Calculated properties

[CHGNet 0.3.0 (machine-learned potential)] Si2CGe (No. 156), +1.5% uniaxial strain along [1-100]: E_strain = 0.657 meV per atom, axial stress under uniaxial loading (tensile positive) = 0.974 GPa
[GGA-PBE] ordered Ga0.5Al0.5P (No. 115), +2% biaxial strain in the (001) plane, other dimensions held: E_strain = 8.881 meV per atom, average in-plane normal stress (+ tensile, − compressive) = 3.353 GPa
[SevenNet-l3i5 (machine-learned potential)] double perovskite Ba2ScNbO6: average volume per atom = 14.5 Å³ per atom
[GGA-PBEsol] In5GaN6 (No. 156), -3% biaxial strain in the (0001) plane: average volume per atom = 14.2 Å³ per atom
[MACE-MPA-0 (machine-learned potential)] ordered Ga0.25Al0.75P (No. 25) (remark: doubtful: it relaxed to a cell whose proportions differ from the given one's by over 8%): average volume per atom = 19.6 Å³ per atom
[r²SCAN] SrPbHfTiO6 (Pm), at 6 GPa: average volume per atom = 12.7 Å³ per atom
[GGA-PBE] WTiCSi (No. 160): average volume per atom = 13.1 Å³ per atom
[SCAN] layered LiNiO2 (R-3m), +3.6% biaxial strain in the (0001) plane: average DOS within approximately ±0.2 eV of the Fermi level = 0.499 states/eV per atom, Fermi-surface average of v_F = 1.794 10⁵ m/s, spin polarization around the Fermi energy = 100 %, maximum site-projected spin moment = 1.071 Bohr magnetons, E_strain = 22.77 meV per atom, average in-plane normal stress (+ tensile, − compressive) = 12.15 GPa
[MACE-MPA-0+D3(BJ) (machine-learned potential)] cubic BaTiO3 (Pm-3m): average volume per atom = 12.9 Å³ per atom; vs lab value: volume 12.87 Å³/atom (diffraction)
[MACE-MPA-0 (machine-learned potential)] Mn2Pt3Ni3 (No. 99), +3% uniaxial strain along [100]: average volume per atom = 13.6 Å³ per atom
[LDA+U] LiBaScTeO6 (No. 216): harmonic average of the effective mass of holes over crystal directions = 0.906 m_0
[GGA-PBEsol] CsNbWO6 (No. 74), +1.5% biaxial strain in the (100) plane: strain perpendicular to the (100) plane = -0.645 %